Relaxed structures from a DFT study of C on Se's site in PbSe (Fm-3m)

They can include metastable forms and reference structures, such as a clean host or a free molecule. Learned potentials proposed many of the starting structures, and made any amorphous part.

A periodic cell (CPb27Se26, charge -2), relaxed in r2SCAN+rVV10:
54
Lattice="9.2109 0 -9.2109 0 9.2109 -9.2109 9.2109 9.2109 0" pbc="T T T"
Pb 12.247 12.268 -18.132
Pb 12.258 9.612 -15.401
Pb 9.562 12.26 -15.421
Pb 14.834 12.257 -15.412
Pb 12.267 14.87 -15.407
Se 9.291 9.211 -15.305
C 12.321 12.292 -15.321
Se 15.425 15.368 -15.331
Pb 12.256 12.255 -12.814
Pb 9.174 9.215 -12.36
Pb 15.283 15.32 -12.377
Se 6.199 9.206 -12.253
Se 15.395 12.281 -12.256
Se 9.249 6.158 -12.239
Se 12.332 9.207 -12.232
Se 9.249 12.29 -12.238
Se 12.328 15.364 -12.236
Pb 9.182 6.112 -9.269
Pb 6.094 9.218 -9.278
Pb 15.283 12.264 -9.255
Se 9.274 3.082 -9.178
Se 6.209 6.16 -9.197
Se 12.353 6.16 -9.166
Se 3.141 9.213 -9.165
Se 9.287 9.213 -9.166
Pb 12.236 9.229 -9.247
Se 15.423 9.212 -9.195
Se 6.212 12.287 -9.21
Pb 9.203 12.264 -9.241
Se 12.341 12.287 -9.154
Pb 12.239 15.297 -9.248
Se 9.283 15.37 -9.167
Pb 6.072 6.098 -6.212
Pb 9.197 9.235 -6.208
Pb 15.28 9.217 -6.212
Pb 9.195 15.296 -6.205
Pb 3.093 3.067 -6.146
Se 6.284 3.077 -6.14
Se 3.14 6.209 -6.096
Se 9.283 6.16 -6.1
Se 6.213 9.204 -6.128
Se 12.349 9.213 -6.099
Se 9.306 12.289 -6.109
Pb 6.074 3.05 -3.163
Pb 3.017 6.105 -3.159
Pb 9.171 6.101 -3.153
Pb 6.064 9.207 -3.17
Pb 12.23 9.217 -3.171
Pb 9.182 12.266 -3.17
Se 6.193 6.155 -3.045
Se 9.254 9.212 -3.022
Se 3.104 3.076 -2.937
Pb 6.082 6.101 -0.062
Pb 9.17 9.215 -0.055

A periodic cell (CPb64Se63, charge -2), relaxed in r2SCAN+rVV10 with forces of up to 0.11 eV/Å left:
128
Lattice="-12.2813 0 12.2813 0 12.2813 12.2813 -12.2813 12.2813 0" pbc="T T T"
Pb -3.04 3.072 0.042
Pb -6.134 6.137 0.017
Pb -12.265 12.285 0.023
Pb -9.195 9.233 0.055
Pb -3.041 0.038 3.082
Pb -6.109 3.074 3.081
Se -3.014 3.074 3.087
Pb -3.038 6.107 3.086
Pb -9.2 6.166 3.093
Se -6.117 6.151 3.089
Pb -12.234 9.234 3.095
Se -9.194 9.233 3.095
Pb -6.167 9.243 3.081
Se -12.262 12.291 3.095
Pb -6.146 0.008 6.141
Pb -3.045 3.074 6.116
Pb -6.148 6.133 6.142
Pb -15.349 9.21 6.142
Pb -9.207 9.244 6.123
Pb -6.15 12.287 6.137
Pb -9.209 3.074 6.18
Se -6.12 3.075 6.17
Pb -12.273 6.137 6.154
Se -3.056 6.147 6.165
Se -9.201 6.151 6.174
Se -12.275 9.218 6.172
Se -6.128 9.216 6.159
Se -15.336 12.279 6.163
Pb -12.274 12.29 6.156
Se -9.2 12.286 6.159
Se -12.271 15.353 6.164
Pb -12.272 18.417 6.155
Pb -6.171 3.074 9.242
Pb -15.347 6.129 9.222
Se -12.272 6.147 9.237
Se -6.124 6.148 9.232
Pb -18.426 9.21 9.22
Se -15.339 9.214 9.229
Pb -12.257 9.217 9.235
Se -9.198 9.219 9.24
Pb -6.145 9.216 9.221
Se -3.058 9.212 9.228
Pb -21.487 12.316 9.247
Se -18.405 12.279 9.231
Pb -15.343 12.298 9.226
Se -12.27 12.283 9.235
Pb -9.205 12.323 9.201
Se -6.128 12.28 9.228
Se -15.332 15.355 9.238
Pb -12.24 15.355 9.209
Se -9.197 15.354 9.243
Pb -6.176 15.352 9.184
Pb -15.342 18.412 9.227
Se -12.271 18.429 9.236
Pb -9.205 18.385 9.201
Pb -12.249 3.073 9.252
Se -9.202 3.073 9.289
Pb -9.203 6.111 9.251
Se -12.25 3.075 12.319
Se -15.331 6.146 12.297
Pb -12.263 6.144 12.306
Se -9.193 6.138 12.306
Se -18.4 9.219 12.293
Pb -15.334 9.216 12.312
Se -12.264 9.214 12.306
Pb -9.194 9.193 12.335
Se -6.119 9.216 12.293
Se -21.473 12.293 12.306
Pb -18.414 12.289 12.293
Se -15.333 12.281 12.3
Pb -12.255 12.296 12.314
Se -9.19 12.277 12.298
Pb -6.136 12.293 12.298
Se -3.051 12.282 12.297
Se -18.409 15.353 12.298
Pb -15.36 15.355 12.329
Se -12.265 15.358 12.308
Pb -9.194 15.358 12.285
Se -6.106 15.355 12.295
Pb -18.414 18.418 12.297
Se -15.332 18.429 12.298
Pb -12.255 18.418 12.315
Se -9.192 18.436 12.301
Pb -15.336 21.495 12.312
Se -12.265 21.495 12.307
Pb -21.488 15.352 12.667
Se -12.267 6.137 15.376
Se -15.33 9.218 15.37
Pb -12.233 9.19 15.376
Se -9.194 9.209 15.376
Se -18.412 12.286 15.368
Pb -15.369 12.322 15.365
Se -12.271 12.276 15.377
Pb -9.197 12.265 15.373
Se -6.113 12.278 15.367
Pb -21.494 12.731 15.357
Pb -24.152 15.35 15.363
C -21.466 15.36 15.395
Pb -18.895 15.352 15.351
Se -15.33 15.353 15.374
Pb -12.29 15.357 15.379
Se -9.178 15.362 15.397
Pb -21.492 17.951 15.359
Se -18.409 18.422 15.37
Pb -15.37 18.384 15.365
Se -12.274 18.435 15.377
Pb -18.448 21.462 15.36
Se -15.331 21.495 15.369
Pb -21.499 15.351 17.963
Pb -15.348 9.215 18.423
Se -15.34 12.281 18.441
Pb -12.271 12.292 18.433
Se -18.416 15.355 18.433
Pb -15.386 15.353 18.395
Se -21.478 18.421 18.444
Pb -18.433 18.415 18.417
Se -15.346 18.427 18.443
Pb -21.49 21.461 18.403
Se -18.409 21.49 18.44
Se -12.276 9.215 18.453
Se -9.202 12.278 18.457
Se -12.276 15.354 18.466
Pb -15.348 12.297 21.502
Se -12.271 12.283 21.518
Se -15.339 15.354 21.512
Se -18.408 18.426 21.504
Pb -24.539 21.496 21.516
Se -21.48 21.494 21.521

A periodic cell (CPb27Se26, charge -1, atomic moments summing to 0.6 μB), relaxed in r2SCAN+rVV10:
54
Lattice="9.2109 0 -9.2109 0 9.2109 -9.2109 9.2109 9.2109 0" pbc="T T T"
Pb 12.228 12.275 -18.214
Pb 12.242 9.74 -15.405
Pb 9.414 12.278 -15.416
Pb 14.903 12.28 -15.397
Pb 12.234 14.779 -15.413
Se 9.309 9.207 -15.327
C 12.35 12.28 -15.297
Se 15.373 15.388 -15.315
Pb 12.245 12.279 -12.736
Pb 9.182 9.224 -12.35
Se 12.336 9.214 -12.264
Pb 15.304 9.234 -12.334
Pb 15.299 15.34 -12.344
Se 12.335 15.388 -12.268
Se 9.268 6.166 -12.246
Se 6.199 9.212 -12.234
Se 9.242 12.295 -12.237
Se 15.402 12.299 -12.243
Pb 9.161 6.121 -9.271
Se 9.257 3.078 -9.176
Pb 15.286 6.122 -9.246
Se 6.185 6.164 -9.17
Pb 6.077 9.227 -9.249
Se 9.257 9.213 -9.174
Se 15.401 9.213 -9.166
Pb 12.23 9.251 -9.236
Se 6.202 12.294 -9.189
Pb 9.182 12.275 -9.249
Pb 15.26 12.277 -9.249
Pb 12.223 15.304 -9.249
Se 9.249 15.37 -9.179
Se 12.318 6.163 -9.121
Se 3.108 9.206 -9.126
Se 12.319 12.289 -9.146
Pb 6.065 6.116 -6.182
Pb 9.188 9.249 -6.197
Pb 15.281 9.243 -6.18
Pb 12.276 12.292 -6.154
Pb 9.173 15.302 -6.2
Se 6.278 3.084 -6.117
Se 3.12 6.231 -6.096
Se 9.317 6.166 -6.116
Se 6.171 9.213 -6.1
Se 12.336 9.196 -6.096
Se 9.286 12.287 -6.108
Pb 3.033 6.117 -3.153
Pb 9.182 12.281 -3.165
Pb 6.078 3.07 -3.135
Pb 9.18 6.124 -3.143
Pb 12.25 9.248 -3.148
Se 6.191 6.17 -3.022
Se 9.268 9.216 -3.032
Se 3.102 3.09 -2.947
Pb 9.164 9.218 -0.056

A periodic cell (CPb27Se26, charge -1, atomic moments summing to 0.6 μB), relaxed in r2SCAN+rVV10:
54
Lattice="9.2109 0 -9.2109 0 9.2109 -9.2109 9.2109 9.2109 0" pbc="T T T"
Pb 12.2 12.286 -18.192
Pb 12.212 9.793 -15.393
Pb 9.278 12.282 -15.409
Pb 14.917 12.288 -15.393
Pb 12.2 14.772 -15.405
Se 9.29 9.216 -15.306
C 12.396 12.286 -15.281
Se 15.366 15.394 -15.297
Pb 12.232 12.291 -12.73
Pb 9.168 9.229 -12.34
Pb 15.283 9.233 -12.32
Pb 15.269 15.348 -12.328
Se 12.319 15.393 -12.255
Se 9.253 6.17 -12.237
Se 6.192 9.219 -12.215
Se 12.325 9.22 -12.249
Se 9.232 12.296 -12.223
Se 15.392 12.304 -12.226
Pb 9.139 6.134 -9.264
Pb 18.357 9.225 -9.256
Pb 15.233 12.286 -9.252
Se 9.236 3.089 -9.156
Pb 15.261 6.131 -9.246
Pb 6.058 9.227 -9.233
Se 9.245 9.222 -9.161
Pb 12.211 9.261 -9.227
Se 6.196 12.297 -9.173
Pb 9.162 12.284 -9.248
Pb 12.205 15.304 -9.241
Se 9.237 15.378 -9.163
Se 6.178 6.172 -9.147
Se 12.306 6.174 -9.1
Se 3.097 9.209 -9.102
Se 15.388 9.219 -9.145
Se 12.309 12.292 -9.122
Pb 6.031 6.139 -6.173
Pb 15.252 9.235 -6.165
Pb 9.172 9.253 -6.19
Pb 9.156 15.316 -6.196
Se 6.263 3.093 -6.093
Se 3.108 6.215 -6.078
Se 9.295 6.165 -6.102
Se 6.159 9.22 -6.078
Se 12.326 9.199 -6.074
Se 9.273 12.297 -6.09
Pb 12.234 12.294 -6.143
Pb 9.159 12.286 -3.157
Pb 6.048 3.08 -3.106
Pb 3.017 6.121 -3.143
Pb 9.163 6.132 -3.134
Pb 12.231 9.252 -3.137
Se 6.189 6.176 -3.015
Se 9.255 9.227 -3.022
Se 3.091 3.09 -2.926

A periodic cell (CPb27Se26, charge -1, atomic moments summing to 0.7 μB), relaxed in r2SCAN+rVV10:
54
Lattice="9.2109 0 -9.2109 0 9.2109 -9.2109 9.2109 9.2109 0" pbc="T T T"
Pb 12.276 12.303 -18.067
Pb 12.274 9.742 -15.369
Pb 9.576 12.3 -15.366
Pb 14.93 12.303 -15.376
Pb 12.265 14.86 -15.384
Se 9.277 9.21 -15.33
C 12.295 12.304 -15.334
Se 15.36 15.413 -15.329
Pb 12.266 12.302 -12.721
Se 9.245 6.186 -12.255
Se 6.18 9.225 -12.253
Se 12.317 9.229 -12.278
Pb 9.211 9.254 -12.326
Pb 15.325 9.255 -12.314
Se 15.382 12.308 -12.265
Pb 15.316 15.349 -12.322
Se 12.317 15.408 -12.277
Se 9.23 12.307 -12.247
Pb 9.198 0.051 -9.224
Se 9.245 3.098 -9.189
Pb 9.191 6.125 -9.232
Pb 15.314 6.142 -9.228
Se 6.174 6.184 -9.184
Pb 6.101 9.25 -9.229
Se 9.242 9.223 -9.185
Se 15.384 9.226 -9.187
Pb 12.254 9.281 -9.203
Se 6.19 12.31 -9.203
Pb 9.224 12.299 -9.201
Se 12.312 12.303 -9.195
Pb 15.293 12.301 -9.205
Pb 12.249 15.319 -9.218
Se 9.242 15.397 -9.188
Se 12.313 6.19 -9.142
Se 3.102 9.211 -9.148
Pb 6.096 0.07 -6.156
Pb 6.086 6.122 -6.159
Pb 9.225 9.28 -6.168
Pb 9.208 15.321 -6.173
Pb 3.084 3.097 -6.131
Se 6.204 3.101 -6.134
Se 3.104 6.209 -6.116
Se 9.285 6.179 -6.121
Se 6.151 9.224 -6.12
Se 12.316 9.213 -6.112
Se 9.226 12.302 -6.12
Pb 3.061 0.068 -3.118
Pb 6.096 3.094 -3.114
Pb 3.056 6.12 -3.133
Pb 9.21 6.136 -3.12
Pb 9.228 12.302 -3.124
Se 3.087 3.103 -2.991
Se 6.18 6.188 -3.043
Se 9.246 9.227 -3.045

A periodic cell (CPb27Se26, charge -1, net moment 1 μB), relaxed in HSE06:
54
Lattice="9.2109 0 -9.2109 0 9.2109 -9.2109 9.2109 9.2109 0" pbc="T T T"
Pb 12.218 12.281 -18.323
Pb 12.232 9.832 -15.399
Pb 9.325 12.281 -15.412
Pb 14.907 12.287 -15.374
Pb 12.224 14.732 -15.407
Se 9.336 9.215 -15.301
Se 15.379 15.383 -15.291
C 12.408 12.283 -15.219
Pb 12.258 12.286 -12.717
Pb 9.188 9.224 -12.339
Se 12.347 9.216 -12.253
Pb 15.305 9.227 -12.326
Pb 15.299 15.348 -12.333
Se 12.345 15.383 -12.254
Se 9.285 6.161 -12.228
Se 6.215 9.216 -12.211
Se 9.261 12.295 -12.215
Se 15.424 12.298 -12.213
Pb 9.159 6.134 -9.26
Pb 18.376 9.216 -9.255
Pb 9.165 12.277 -9.253
Pb 15.288 6.131 -9.234
Pb 6.079 9.225 -9.234
Se 9.272 9.22 -9.152
Pb 12.229 9.246 -9.23
Se 6.211 12.295 -9.164
Pb 15.258 12.281 -9.248
Pb 12.226 15.313 -9.238
Se 9.27 15.369 -9.154
Se 9.278 3.084 -9.149
Se 6.196 6.162 -9.14
Se 12.33 6.152 -9.088
Se 3.123 9.219 -9.09
Se 15.409 9.218 -9.14
Se 12.341 12.29 -9.102
Pb 6.057 6.131 -6.166
Pb 9.187 9.248 -6.189
Pb 15.275 9.231 -6.162
Pb 12.261 12.284 -6.163
Pb 9.179 15.312 -6.192
Se 6.292 3.087 -6.09
Se 3.136 6.18 -6.077
Se 9.338 6.155 -6.094
Se 6.168 9.216 -6.079
Se 12.35 9.207 -6.075
Se 9.325 12.289 -6.083
Pb 3.045 6.134 -3.155
Pb 9.173 12.281 -3.16
Pb 6.092 3.075 -3.118
Pb 9.187 6.133 -3.13
Pb 12.26 9.229 -3.147
Se 6.215 6.167 -3
Se 9.286 9.218 -3.015
Se 3.123 3.087 -2.923

A periodic cell (CPb27Se26, charge -2), relaxed in HSE06:
54
Lattice="9.2109 0 -9.2109 0 9.2109 -9.2109 9.2109 9.2109 0" pbc="T T T"
Pb 9.244 9.234 -18.397
Pb 12.292 12.283 -17.972
Pb 12.28 9.644 -15.353
Pb 14.892 12.276 -15.364
Pb 12.278 14.919 -15.353
Se 15.353 15.365 -15.367
Se 9.223 9.198 -15.334
Pb 9.655 12.283 -15.342
C 12.282 12.283 -15.348
Pb 12.269 12.279 -12.727
Se 9.195 6.159 -12.259
Se 6.138 9.196 -12.289
Pb 9.219 9.231 -12.296
Se 12.273 9.197 -12.285
Pb 15.327 9.229 -12.309
Se 9.194 12.287 -12.257
Se 15.348 12.281 -12.29
Pb 9.217 15.33 -12.294
Pb 15.317 15.326 -12.321
Se 12.27 15.367 -12.284
Se 9.226 3.073 -9.202
Pb 3.077 6.107 -9.181
Pb 9.233 6.12 -9.191
Se 6.166 6.155 -9.233
Se 12.301 6.155 -9.204
Se 3.093 9.2 -9.202
Pb 6.128 9.234 -9.205
Se 9.226 9.199 -9.2
Pb 12.295 9.244 -9.183
Se 15.381 9.199 -9.228
Se 6.169 12.282 -9.232
Pb 9.257 12.285 -9.17
Se 12.302 12.283 -9.239
Pb 15.322 12.281 -9.186
Pb 6.13 15.328 -9.206
Se 9.227 15.369 -9.2
Se 6.177 3.069 -6.156
Pb 6.1 6.1 -6.153
Se 6.142 9.196 -6.154
Pb 15.315 9.244 -6.151
Pb 3.072 3.069 -6.141
Se 3.076 6.175 -6.139
Se 9.222 6.159 -6.125
Pb 9.244 9.247 -6.133
Se 12.288 9.18 -6.139
Se 9.198 12.282 -6.127
Pb 9.242 15.311 -6.137
Pb 6.092 3.069 -3.118
Pb 3.062 6.099 -3.111
Se 6.135 6.156 -3.079
Pb 12.274 9.246 -3.109
Pb 9.239 12.282 -3.107
Se 3.059 3.071 -3.046
Se 9.199 9.204 -3.046

A periodic cell (CPb27Se26), relaxed in HSE06:
54
Lattice="9.2109 0 -9.2109 0 9.2109 -9.2109 9.2109 9.2109 0" pbc="T T T"
Pb 12.201 9.975 -15.434
Pb 14.993 12.29 -15.353
Pb 12.188 14.588 -15.45
Se 9.411 9.212 -15.321
Se 15.353 15.392 -15.268
C 12.503 12.284 -15.127
Pb 12.277 12.289 -12.634
Pb 9.197 9.224 -12.333
Se 12.369 9.21 -12.269
Pb 15.323 9.229 -12.305
Se 12.367 15.392 -12.275
Pb 15.317 15.353 -12.312
Se 9.32 6.164 -12.245
Se 6.232 9.21 -12.192
Se 9.27 12.294 -12.217
Se 15.438 12.298 -12.198
Pb 9.143 6.125 -9.278
Pb 18.361 9.221 -9.269
Pb 12.222 9.26 -9.262
Pb 9.142 12.28 -9.278
Pb 12.217 15.298 -9.275
Pb 15.295 6.131 -9.226
Pb 6.085 9.224 -9.224
Se 9.268 9.217 -9.155
Se 6.209 12.294 -9.155
Pb 15.261 12.281 -9.241
Se 9.265 15.366 -9.158
Se 9.276 3.08 -9.149
Se 6.18 6.165 -9.107
Se 15.395 9.213 -9.102
Se 12.341 12.289 -9.129
Se 12.31 6.146 -9.021
Se 3.102 9.217 -9.016
Pb 9.156 3.065 -6.195
Pb 6.024 6.14 -6.152
Pb 9.155 9.26 -6.197
Pb 12.22 12.291 -6.204
Pb 9.141 15.3 -6.202
Se 6.259 3.087 -6.072
Se 9.407 6.149 -6.113
Se 3.133 6.179 -6.08
Se 6.146 9.209 -6.056
Se 12.344 9.214 -6.08
Pb 15.242 9.226 -6.148
Se 9.296 12.288 -6.085
Pb 3.06 6.143 -3.189
Pb 12.275 9.226 -3.182
Pb 9.179 12.283 -3.158
Pb 6.127 3.078 -3.084
Pb 9.195 6.132 -3.122
Se 3.141 3.088 -2.96
Se 6.231 6.175 -2.984
Se 9.326 9.213 -3.03
Pb 3.014 3.066 -0.062

A periodic cell (CPb27Se26, charge -1, net moment 1 μB), relaxed in DD-RSH-CAM:
54
Lattice="9.2109 0 -9.2109 0 9.2109 -9.2109 9.2109 9.2109 0" pbc="T T T"
Pb 12.22 12.281 -18.316
Pb 12.237 9.817 -15.395
Pb 9.331 12.281 -15.411
Pb 14.909 12.287 -15.38
Pb 12.229 14.747 -15.401
Se 9.324 9.208 -15.303
Se 15.385 15.386 -15.293
C 12.406 12.283 -15.221
Pb 12.252 12.286 -12.714
Pb 9.191 9.225 -12.338
Pb 15.308 9.229 -12.323
Pb 15.302 15.347 -12.33
Se 9.284 6.163 -12.231
Se 6.213 9.213 -12.213
Se 12.345 9.213 -12.246
Se 9.258 12.295 -12.212
Se 15.421 12.298 -12.216
Se 12.344 15.386 -12.248
Pb 9.162 6.132 -9.257
Pb 18.379 9.219 -9.252
Se 9.273 3.084 -9.154
Pb 15.289 6.13 -9.231
Pb 6.08 9.226 -9.231
Se 9.269 9.217 -9.154
Pb 12.232 9.246 -9.229
Se 6.214 12.295 -9.166
Pb 9.169 12.278 -9.25
Pb 15.263 12.281 -9.247
Pb 12.229 15.314 -9.237
Se 9.267 15.371 -9.156
Se 6.193 6.164 -9.142
Se 12.327 6.159 -9.1
Se 3.121 9.212 -9.101
Se 15.406 9.215 -9.141
Se 12.34 12.29 -9.114
Pb 6.062 6.13 -6.165
Pb 9.189 9.247 -6.186
Pb 15.28 9.232 -6.162
Pb 12.264 12.284 -6.16
Pb 9.18 15.313 -6.189
Se 6.296 3.086 -6.094
Se 3.134 6.193 -6.08
Se 9.326 6.161 -6.097
Se 6.175 9.213 -6.081
Se 12.347 9.194 -6.078
Se 9.313 12.289 -6.085
Pb 9.174 12.282 -3.155
Pb 6.093 3.075 -3.117
Pb 3.046 6.132 -3.15
Pb 9.19 6.132 -3.129
Pb 12.26 9.23 -3.142
Se 6.213 6.17 -3.002
Se 9.285 9.216 -3.018
Se 3.12 3.087 -2.919

A periodic cell (CPb27Se26, charge -2), relaxed in DD-RSH-CAM:
54
Lattice="9.2109 0 -9.2109 0 9.2109 -9.2109 9.2109 9.2109 0" pbc="T T T"
Pb 9.244 9.234 -18.397
Pb 12.292 12.283 -17.972
Pb 12.28 9.644 -15.353
Pb 14.892 12.276 -15.364
Pb 12.278 14.919 -15.353
Se 15.353 15.365 -15.367
Se 9.223 9.198 -15.334
Pb 9.655 12.283 -15.342
C 12.282 12.283 -15.348
Pb 12.269 12.279 -12.727
Se 9.195 6.159 -12.259
Se 6.138 9.196 -12.289
Pb 9.219 9.231 -12.296
Se 12.273 9.197 -12.285
Pb 15.327 9.229 -12.309
Se 9.194 12.287 -12.257
Se 15.348 12.281 -12.29
Pb 9.217 15.33 -12.294
Pb 15.317 15.326 -12.321
Se 12.27 15.367 -12.284
Se 9.226 3.073 -9.202
Pb 3.077 6.107 -9.181
Pb 9.233 6.12 -9.191
Se 6.166 6.155 -9.233
Se 12.301 6.155 -9.204
Se 3.093 9.2 -9.202
Pb 6.128 9.234 -9.205
Se 9.226 9.199 -9.2
Pb 12.295 9.244 -9.183
Se 15.381 9.199 -9.228
Se 6.169 12.282 -9.232
Pb 9.257 12.285 -9.17
Se 12.302 12.283 -9.239
Pb 15.322 12.281 -9.186
Pb 6.13 15.328 -9.206
Se 9.227 15.369 -9.2
Se 6.177 3.069 -6.156
Pb 6.1 6.1 -6.153
Se 6.142 9.196 -6.154
Pb 15.315 9.244 -6.151
Pb 3.072 3.069 -6.141
Se 3.076 6.175 -6.139
Se 9.222 6.159 -6.125
Pb 9.244 9.247 -6.133
Se 12.288 9.18 -6.139
Se 9.198 12.282 -6.127
Pb 9.242 15.311 -6.137
Pb 6.092 3.069 -3.118
Pb 3.062 6.099 -3.111
Se 6.135 6.156 -3.079
Pb 12.274 9.246 -3.109
Pb 9.239 12.282 -3.107
Se 3.059 3.071 -3.046
Se 9.199 9.204 -3.046

A periodic cell (CPb27Se26), relaxed in DD-RSH-CAM:
54
Lattice="9.2109 0 -9.2109 0 9.2109 -9.2109 9.2109 9.2109 0" pbc="T T T"
Pb 12.216 12.287 -18.348
Pb 12.235 9.899 -15.4
Pb 9.302 12.288 -15.415
Pb 14.943 12.294 -15.367
Pb 12.216 14.706 -15.415
Se 9.369 9.192 -15.329
Se 15.351 15.396 -15.281
C 12.404 12.298 -15.225
Pb 12.263 12.295 -12.686
Se 9.301 6.164 -12.258
Pb 9.212 9.231 -12.323
Se 12.356 9.198 -12.288
Pb 15.341 9.246 -12.29
Pb 15.327 15.341 -12.303
Se 12.354 15.396 -12.277
Se 6.216 9.2 -12.209
Se 9.264 12.291 -12.224
Se 15.42 12.296 -12.215
Pb 9.148 6.126 -9.271
Pb 18.373 9.229 -9.258
Pb 9.162 12.281 -9.257
Se 9.266 3.081 -9.16
Pb 15.299 6.13 -9.219
Pb 6.095 9.231 -9.21
Se 9.256 9.208 -9.166
Pb 12.236 9.268 -9.238
Se 6.2 12.292 -9.158
Pb 15.264 12.286 -9.242
Pb 12.229 15.297 -9.249
Se 9.253 15.373 -9.17
Se 6.165 6.165 -9.125
Se 12.301 6.16 -9.066
Se 3.093 9.198 -9.058
Se 15.377 9.207 -9.124
Se 12.331 12.286 -9.132
Pb 9.178 9.269 -6.182
Pb 12.254 12.279 -6.169
Pb 9.169 15.296 -6.191
Se 6.279 3.086 -6.093
Pb 6.061 6.118 -6.147
Se 3.128 6.171 -6.085
Se 9.36 6.164 -6.121
Se 6.128 9.197 -6.068
Se 12.343 9.163 -6.081
Pb 15.29 9.256 -6.135
Se 9.295 12.284 -6.094
Pb 3.066 6.117 -3.153
Pb 9.18 12.284 -3.155
Pb 6.11 3.078 -3.102
Pb 9.204 6.129 -3.12
Pb 12.289 9.254 -3.134
Se 6.217 6.175 -2.997
Se 9.303 9.205 -3.046
Se 3.12 3.085 -2.935
